First-principles data

When AuSn2 (Pnnm) (+4.5% biaxial strain in the (010) plane) is calculated with HSE06, the mean atomic volume is 26 A^3/atom. As measured, unstrained AuSn2 (Pbca) has a volume of 23.88 Å³/atom (diffraction).
When CaZnSi2N4 (I-4) is calculated with SevenNet-0 (machine-learned potential), the mean atomic volume is 12 A^3/atom.
When WRuIrRh (F222) is calculated with MACE-MPA-0 (machine-learned potential), the mean atomic volume is 15 A^3/atom.
When BaAu2SiTe4 (I222) is calculated with MACE-MPA-0 (machine-learned potential), the mean atomic volume is 34 A^3/atom.
We ran r2SCAN on chalcopyrite BeSiN<sub>2</sub> (I-42d, #122) (-1% biaxial strain in the (110) plane) and found that its mean atomic volume is 8 A^3/atom. Experimentally, unstrained BeSiN2 (Pna21) has a volume of 8.36 Å³/atom (diffraction).
We ran LDA on BiSc3Se6 (Pm) and found that its mean atomic volume is 24 A^3/atom.
We ran optB88-vdW on Si<sub>2</sub>CSn (Fmm2, #42) (+3.6% biaxial strain in the (001) plane) and found that its mean atomic volume is 21 A^3/atom.
When LiAgTe (F-43m) is calculated with PBEsol, the mean atomic volume is 22 A^3/atom.
We ran PBEsol on EuNiZnAl<sub>2</sub> (Fmm2, #42) and found that its mean atomic volume is 18 A^3/atom.
When LiYTe<sub>2</sub> (P-3m1, #164) is calculated with SCAN+rVV10, the mean atomic volume is 28 A^3/atom.
When ordered Mg<sub>0.75</sub>Zn<sub>0.25</sub>O (P4/mmm, #123) is calculated with r2SCAN, the mean atomic volume is 9 A^3/atom.
We ran vdW-DF-C09 on MgHgO2 (R-3m) (+2.4% uniaxial strain along [0001]) and found that its mean atomic volume is 14 A^3/atom.